Simulation summary

CuMgS$_{2}$ [P$\bar{4}$m2, No. 115] / PET-OMat-S (machine-learned potential) / shear modulus (Hill average) 11.17 GPa / Young's modulus (Hill average) 31.70 GPa / elastic constant C11 94.23 GPa / elastic constant C12 43.47 GPa / elastic constant C13 61.77 GPa / elastic constant C33 68.46 GPa
Ni [Fm-3m] / MEAM (force field) / shear modulus (Hill average) 93.13 GPa / Young's modulus (Hill average) 239.8 GPa / elastic constant C11 261.7 GPa / elastic constant C12 151.2 GPa / elastic constant C44 132.1 GPa / Poisson's ratio (Hill average) 0.287; vs observed: shear modulus = 80 GPa, Young's modulus = 207 GPa (fcc, average), C11 = 247 GPa (cubic, single crystal, 298 K), C12 = 147.3 GPa (cubic, single crystal, 298 K), C44 = 123.5 GPa (single crystal, 298 K), Poisson's ratio = 0.31 (fcc, 298 K)
BSbO$_{4}$ [I4$_{1}$/amd, No. 141] / SevenNet-0 (machine-learned potential) / shear modulus (Hill average) 112.7 GPa / Young's modulus (Hill average) 284.3 GPa / elastic constant C11 370.4 GPa / elastic constant C12 20.90 GPa / elastic constant C13 145.4 GPa / elastic constant C33 503.4 GPa
Fe7Co [Pmmm] / PET-OMat-S (machine-learned potential) / shear modulus (Hill average) 79.32 GPa / Young's modulus (Hill average) 136.9 GPa
YInN$_{2}$ [P4/mmm, No. 123] / MACE-MPA-0 (machine-learned potential) / shear modulus (Hill average) 91.49 GPa / Young's modulus (Hill average) 227.7 GPa / elastic constant C11 304.4 GPa / elastic constant C12 67.95 GPa / elastic constant C13 88.41 GPa / elastic constant C33 240.2 GPa
InN [F-43m] / PBEsol / shear modulus (Hill average) 51.06 GPa / Young's modulus (Hill average) 135.8 GPa / elastic constant C11 168.8 GPa / elastic constant C12 114.7 GPa / elastic constant C44 78.02 GPa / Poisson's ratio (Hill average) 0.330
SnGeSe2 [P4/mmm] / PBEsol (remark: doubtful) / shear modulus (Hill average) 37.42 GPa / Young's modulus (Hill average) 93.26 GPa / elastic constant C11 111.0 GPa / elastic constant C12 63.20 GPa / elastic constant C13 9.40 GPa / elastic constant C33 165.3 GPa
rutile SnO2 [P42/mnm] / r2SCAN / shear modulus (Hill average) 99.60 GPa / Young's modulus (Hill average) 258.8 GPa / elastic constant C11 261.7 GPa / elastic constant C12 181.5 GPa / elastic constant C13 159.3 GPa; vs observed: shear modulus = 98 GPa (polycrystal, ultrasonic), Young's modulus = 263 GPa (298 K), C11 = 261.7 GPa (cassiterite (rutile structure), 298 K), C12 = 177.2 GPa (single crystal), C13 = 155.5 GPa (single crystal)